Computed values

When tetragonal W₂MoGe₃Si₃ in I4mm, No. 107 (-2% biaxial strain in the (001) plane) is calculated with PET-MAD-S 1.6 (machine-learned potential), the total energy per atom referenced to zero strain is 15.10 meV/atom and the mean in-plane normal stress in the tension-positive convention is -8.774 GPa.
We ran GGA-PBEsol on tetragonal Hf₂SnSiO₈ in I4̄m2, No. 119 (+3% biaxial strain in the (100) plane) (remark: without LO-TO splitting) and found that its highest-frequency Γ mode without LO–TO splitting is 884 cm-1.
We ran HSE03 on trigonal Ge₇Si₅ in P3m1, No. 156 and found that its theoretical band gap is 1.0 eV.
When triclinic Ge₂Sb₂Te₅ in P1̄, No. 2 (P-1 order with 50% unlike pairs) is calculated with GGA-PBE, the theoretical band gap is 0.2 eV. As measured, Ge2Sb2Te5 (amorphous) has an optical gap of 0.7 eV (approximate).
When tetragonal RuIrGeSi in P4mm, No. 99 (+1% biaxial strain in the (001) plane) is calculated with r²SCAN, the near-Fermi-level density of states (DOS, window half-width ≈ 0.2 eV) is 0.477 states/eV per atom, the Fermi velocity averaged over the Fermi surface is 4.849 10⁵ m/s, the total energy per atom referenced to zero strain is 3.308 meV/atom and the mean in-plane normal stress in the tension-positive convention is 3.472 GPa.
When double perovskite Sr₂AlTaO₆ is calculated with HSE06, the theoretical band gap is 5.1 eV.
When tetragonal Pb₂HgCl₆ in I4/mmm, No. 139 is calculated with GGA-PBEsol, the electron effective mass is 0.40 m₀.
When ferroselite (FeSe₂) is calculated with GW (G₀W₀@PBE), the theoretical minimum direct energy gap is 0.941 eV.
When rhombohedral RbLiTa₂O₆ in R3m, No. 160 is calculated with HSE06@PBE, the theoretical minimum direct energy gap is 4.381 eV.
We ran r²SCAN on orthorhombic Hf₃SiO₈ in Immm, No. 71 and found that its average volume per atom is 11 Å³ per atom.
When stishovite (SiO₂) in P4₂/mnm, No. 136 is calculated with B3LYP, the theoretical band gap is 7.4 eV. Measurements on it find an optical gap of 8.75 eV (single crystal, 290 K, optical absorption threshold).
We ran vdW-DF2 on tetragonal Sr₃CuFe₂O₆ in P4/mmm, No. 123 (+1.6% biaxial strain in the (001) plane) and found that its theoretical band gap is 0.0 eV.
We ran GGA-PBE on monoclinic CdGaS₂Cl in P2/m, No. 10 (remark: doubtful) and found that its average ε∞ is 6.233.
When Ga5AlP3Sb3 in R3 is calculated with PET-OMat-S (machine-learned potential) (remark: without LO-TO splitting), the highest-frequency Γ mode without LO–TO splitting is 403 cm-1.
We ran LDA on rhombohedral Li₈HfO₆ in R3̄, No. 148 and found that its average volume per atom is 9 Å³ per atom.
When orthorhombic Mo₃SnS₈ in Imm2, No. 44 (+1.5% biaxial strain in the (010) plane) is calculated with PBE+D3(BJ), the near-Fermi-level density of states (DOS, window half-width ≈ 0.4 eV) is 0.220 states/eV per atom, the total energy per atom referenced to zero strain is 5.568 meV/atom and the mean in-plane normal stress in the tension-positive convention is 3.113 GPa.